First-principles data

According to r2SCAN, zinc blende InSb has a volume of 35.2 Å³ per atom. Measurements on it find a volume of 34.12 Å³/atom (diffraction).
At the PET-MAD-S 1.6 (machine-learned potential) level, sodium aluminum iodide (Na2AlI3) [Immm, No. 71] shows a volume of 34.3 Å³ per atom.
At the PET-OMat-S (machine-learned potential) level, BeCN2 [I-4m2] (+3% biaxial strain in the (001) plane) shows a volume of 10.1 Å³ per atom.
At the r2SCAN+SOC level, ZnGaSnBi2Sb [Imm2] shows a volume of 33.0 Å³ per atom.
At the LAK level, CsPbO6I [P312, No. 149] shows a volume of 19.4 Å³ per atom.
At the r2SCAN level, SrTaP2O8 [C2/m, No. 12] (+2% biaxial strain in the (001) plane) shows a volume of 13.8 Å³ per atom.
According to PBEsol, cassiterite (SnO2) (-0.75% biaxial strain in the (100) plane) has a volume of 12.2 Å³ per atom. As measured, unstrained SnO2 (P42/mnm) has a volume of 11.92 Å³/atom (diffraction).
According to BEEF-vdW, Na2BaS2 [I4/mmm] has a volume of 25.5 Å³ per atom.
At the r2SCAN level, GeSi5 [Imm2] (at 2 GPa) shows a volume of 20.1 Å³ per atom.
At the HISS+SOC level, barium platinum phosphide (BaPtP2) [P2/m, No. 10] shows a volume of 23.2 Å³ per atom.
According to HSE06+D3(BJ), TlIn3H4O4 [P1] has a volume of 14.9 Å³ per atom.
According to r2SCAN, Ga3AlP2As2 [Fmm2, No. 42] has a volume of 21.5 Å³ per atom.
At the PET-MAD-S 1.6 (machine-learned potential) level, sodium copper selenide (NaCuSe) [Cmcm, No. 63] (at 8 GPa) shows a volume of 17.6 Å³ per atom. Experimentally, NaCuSe (P4/nmm) at ambient pressure has a volume of 19.11 Å³/atom (diffraction).
According to PBEsol, In2TeS5 [P1, No. 1] has a volume of 27.7 Å³ per atom.
According to PET-MAD-S 1.6 (machine-learned potential), SrCaHgP2 [Cmc21] has a volume of 24.8 Å³ per atom.
At the LDA level, B2CO [I-42d] (at 2.5 GPa) shows a volume of 6.2 Å³ per atom.
According to HSE06, hcp Ru [P63/mmc] (-2% uniaxial strain along [1-100]) has a volume of 13.0 Å³ per atom. In experiments on unstrained Ru (P63/mmc), the volume is 13.57 Å³/atom (diffraction).
According to r2SCAN, Pt [Fm-3m, No. 225] (+0.5% biaxial strain in the (110) plane) has a volume of 15.3 Å³ per atom. As measured, unstrained Pt (Fm-3m) has a volume of 15.08 Å³/atom (diffraction).
At the LDA level, SnGe3C2 [Cm] (at 8 GPa) shows a volume of 14.7 Å³ per atom.
At the r2SCAN level, CuHf3N4 [Pm-3m] shows a volume of 11.1 Å³ per atom.
At the HSE12+SOC level, Hf2Nb2In [I4/mmm] shows a volume of 20.3 Å³ per atom.
At the HSE06 level, Li3Sn [Fm-3m] (at 3 GPa) shows a volume of 16.1 Å³ per atom.
At the r2SCAN level, LaGeN2F [Cmcm, No. 63] shows a volume of 15.9 Å³ per atom.
At the PBEsol level, InGa2SbAs2 [Imm2, No. 44] shows a volume of 26.4 Å³ per atom.
According to r2SCAN, indium aluminum sulfide (InAlS2) [Ima2, No. 46] has a volume of 24.0 Å³ per atom.
At the PET-OMat-S (machine-learned potential) level, CoGe2 [Cmce] shows a volume of 14.7 Å³ per atom.
According to HSE06, silver thallium aluminum fluoride (AgTl2AlF6) [Fm-3m, No. 225] has a volume of 15.9 Å³ per atom.
According to HSE06, the Ba-Li-Zn compound Ba4LiZn [P4/mmm, No. 123] has a volume of 48.1 Å³ per atom.
At the LDA level, Cu6In2N [Fm-3m] shows a volume of 12.5 Å³ per atom.
According to PET-OMAD-S (machine-learned potential), the Ti-Mo compound Ti3Mo [Cmmm, No. 65] has a volume of 15.9 Å³ per atom.
According to PET-OMAD-S (machine-learned potential), the Zr-Os-Ir-Al compound ZrOsIrAl [F-43m, No. 216] has a volume of 15.4 Å³ per atom.
According to r2SCAN, SiGe3O8 [C2, No. 5] has a volume of 14.5 Å³ per atom.